r2SCAN+rVV10 run on C7H5Br2NO2 in P-1, +2% uniaxial strain along [010] (remark: doubtful) finished: CBM effective mass = 5.77 m_0
MS2 run on ordered Ca₀.₅Ba₀.₅InCl₃ in R3, No. 146 finished: CBM effective mass = 0.91 m_0
HSE06 run on Li2PtH6 in Fm-3m, +2% uniaxial strain along [110] finished: V/N = 8.3 Å³ per atom
RPA@r2SCAN run on MoPd in Pmma finished: heat of formation = -0.06 eV per atom
r2SCAN+rVV10 run on CuBiO₂ in Pma2, No. 28 finished: V/N = 16.3 Å³ per atom
PET-OMat-S (machine-learned potential) run on La₂Pd₄Pt₂Al in C2/m, No. 12 finished: frequency of the lowest Γ-point optical mode (negative values denote imaginary frequencies) = 47.01 cm^-1
rVV10 run on Mg₂Cu in Fm3̄m, No. 225 finished: average DOS within approximately ±0.2 eV of the Fermi level = 0.462 states/eV per atom, ⟨v_F⟩ = 9.535 10⁵ m/s
LDA run on CsGeO6Cl in P312 finished: CBM effective mass = 0.70 m_0
r2SCAN+rVV10 run on Ba₂Pd₆GaAs in R3̄m, No. 166, -1.5% uniaxial strain along [0001] finished: V/N = 21.5 Å³ per atom
PBEsol run on beta-ditantalum nitride, +0.75% biaxial strain in the (0001) plane finished: average DOS within approximately ±0.2 eV of the Fermi level = 0.352 states/eV per atom, total energy per atom referenced to zero strain = 2.025 meV per atom, half-trace of the in-plane stress tensor (compression negative) = 3.652 GPa
r2SCAN run on HfWO₄ in P4/nmm, No. 129, +2% biaxial strain in the (001) plane finished: cell parameter a = 3.619 angstrom, c = 9.706 angstrom, crystal density = 11.14 g/cm³, average nearest-neighbor distance = 2.171 angstrom, shortest O–X distance (X in the first shell) = 2.157 angstrom, longest O–X distance (X = first-shell neighbor) = 2.559 angstrom
HSE06 run on lithium oxide (Li₂O) in Pnma, No. 62 finished: V/N = 7.5 Å³ per atom [expt.: Li2O (Fm-3m): volume = 8.23 Å³/atom (diffraction)]
r2SCAN run on ordered Ba₀.₅Sr₀.₅Sn₂O₃ in Amm2, No. 38 finished: heat of formation = -2.00 eV per atom
r2SCAN+D3(BJ) run on C₂ZnN₂Se₂ in C2/m, No. 12, at 0.5 GPa finished: cell parameter a = 12.09 angstrom, unit cell dimension b = 3.652 angstrom, c = 5.753 angstrom, crystal density = 3.606 g/cm³, average nearest-neighbor distance = 1.552 angstrom, average distance from the Zn site to its 4 nearest neighbors = 2.566 angstrom
MACE-MPA-0 (machine-learned potential) run on Ni₂HfSi in Pmma, No. 51 (remark: without LO-TO splitting) finished: maximum zone-center phonon frequency (no LO-TO splitting) = 560 cm^-1
HSE06 run on ordered Cs₀.₅Na₀.₅Te₀.₅Se₀.₅ in P3m1, No. 156 finished: heat of formation = -0.91 eV per atom
HSE06 run on Co₂Pt₂Ni₃ in C2/m, No. 12, +2.4% uniaxial strain along [010] (remark: doubtful: it relaxed to a cell whose proportions differ from the given one's by over 8%) finished: average DOS within approximately ±0.2 eV of the Fermi level = 0.269 states/eV per atom, spin polarization around the Fermi energy = -16.53 %, largest atomic spin magnetic moment = 2.372 μB, total energy per atom referenced to zero strain = 2.920 meV per atom, σ (uniaxial, tension positive) = 3.397 GPa
PBEsol run on Zr3GeP in Cm, Cm order with 50% unlike pairs finished: heat of formation = -0.93 eV per atom
r2SCAN run on Ag₂Cd₃Sn in C2/m, No. 12 finished: average DOS within approximately ±0.2 eV of the Fermi level = 0.307 states/eV per atom
r2SCAN run on AgCuIn in P-6m2, at 6 GPa finished: V/N = 16.2 Å³ per atom
TPSS run on Bi₂Si₃O₉ in P6₃/m, No. 176 finished: CBM effective mass = 0.84 m_0
PET-OMAD-S (machine-learned potential) run on Cu3VSe4 in I-42m finished: V/N = 20.2 Å³ per atom
r2SCAN+D3(BJ) run on ZrSn3TeS7 in Pm finished: average DOS within approximately ±0.4 eV of the Fermi level = 0.109 states/eV per atom
r2SCAN run on CaTiF5 in Immm (remark: not the ground state) finished: largest atomic spin magnetic moment = 0.892 μB
rev-vdW-DF2 run on ordered PtS₁.₅Te₀.₅ in C2/m, No. 12 finished: heat of formation = -0.41 eV per atom
r2SCAN run on Mn₇Pd₉ in I4/mmm, No. 139, at 9 GPa (remark: not the ground state) finished: cell parameter a = 8.210 angstrom, c = 6.767 angstrom, crystal density = 9.773 g/cm³, average nearest-neighbor distance = 2.610 angstrom, shortest Pd–X distance (X in the first shell) = 2.581 angstrom, longest Pd–X distance (X = first-shell neighbor) = 3.166 angstrom
PBEsol run on Ti₅Si in Cmmm, No. 65, at 5 GPa finished: average DOS within approximately ±0.2 eV of the Fermi level = 1.284 states/eV per atom, H − H(R32) = 14.57 meV per atom
PBEsol run on Ti₄N₃ in I4/mmm, No. 139 finished: V/N = 10.6 Å³ per atom
PBEsol run on ordered PuIn₀.₅Ga₀.₅ in P4/mmm, No. 123 finished: Debye temperature (elastic) = 205.6 K
HSE06 run on La₁₂PdAuIn₄ in P6̄2m, No. 189, -2.25% biaxial strain in the (0001) plane finished: average DOS within approximately ±0.4 eV of the Fermi level = 0.993 states/eV per atom, half-trace of the in-plane stress tensor (compression negative) = -1.164 GPa
r2SCAN run on YbPt in Pm3̄m, No. 221, +2.4% biaxial strain in the (111) plane (remark: doubtful) finished: ⟨v_F⟩ = 0.348 10⁵ m/s
LDA run on Ba3CaO4 in Cmmm (remark: doubtful: it includes the strain energy of another functional's geometry) finished: heat of formation = -2.85 eV per atom